Compound; Space group; Method; Bulk modulus [GPa]; observed
ordered Hf0.5Zr0.5Os; Fm-3m, #225; r2SCAN+rVV10; 233; -
ScNb2Si2; P4/mbm, #127; r2SCAN; 165; -
YCrO4F; C2/m, #12; r2SCAN; 77; -
Ag2PdF4; I4/mmm, #139; r2SCAN+rVV10; 54; -
C4H6O5N6; P21; r2SCAN+rVV10; 15; -
monoclinic Ga2O3; -; r2SCAN+rVV10; 186; bulk modulus 185 GPa (β, 298 K, Voigt average of measured single-crystal stiffnesses)
Zr2Rh; I4/mcm, #140; r2SCAN; 121; -
La18Mn8GaSb36; C2; r2SCAN; 56; -
Sr5Fe5O14; C2/m, #12; r2SCAN; 150; -
Ta6CN2; P-31m, #162; r2SCAN; 296; -
Hf5Re4In; P4/mmm, #123; r2SCAN; 174; -
NaScSi2O6; C2/c; r2SCAN; 112; -
Na3GdI3Br3; Cm; r2SCAN+rVV10; 14; -
CrVO4-type TiPO4; Cmcm; r2SCAN+U; 106; bulk modulus 72 GPa (single crystal, room-temperature X-ray diffraction under pressure)
Ca2AgSn2; C2/m, #12; r2SCAN; 49; -
Er4Ni3Si; Pmm2, #25; r2SCAN; 87; -
TiMn2Al5; P4/mmm, #123; r2SCAN; 104; -
Sn11ReO24; Pmmm, #47; r2SCAN; 211; -
Ho3GaTe2; Immm, #71; r2SCAN+rVV10; 65; -
KCo2Se3; P21/m, #11; r2SCAN; 32; -
Mg2ZrO4; Imma, #74; r2SCAN; 145; -
Pd9Si2; Pnma; r2SCAN; 178; -
Ti4CO; I-4m2, #119; r2SCAN; 176; -
Sr2NiMoO6; I4/m, #87; r2SCAN; 154; -